When a neutral Se monovacancy (site 5 of 6) in monoclinic Sb₄S₃Se₃ in Pm (40-atom cell) is calculated with PBE+D3(BJ), the calculated widest gap near the Fermi level is 0.436 eV and the calculated gap between filled and empty levels is 0.436 eV. As measured, Sb4S3Se3 (alloy, Pnma) has a band gap of 1.33 eV (nanostructure, optical absorption). When Zn substituting for Co in tetragonal CoNiSi₄ in P4/mmm (1 in 4) is calculated with revPBE, the density of states within about 0.4 eV of the Fermi level is 0.258 states/eV per atom. When the (101̄0) facet of trigonal Mg₂SnS₃ in P3̄m1 (9.8 Å film) is calculated with r2SCAN+D3(BJ), the electron affinity is 3.03 eV. We ran PBEsol on Sb substituting for Te (site 3 of 3) in trigonal Mg₄STe₃ in P3m1 (1 in 12) (remark: doubtful: the moment doesn't fit the electron count, so bands are partly filled on this k-mesh) and found that its net spin moment of the cell is 0.781 μB and its largest spin moment on one atom is 0.193 μB.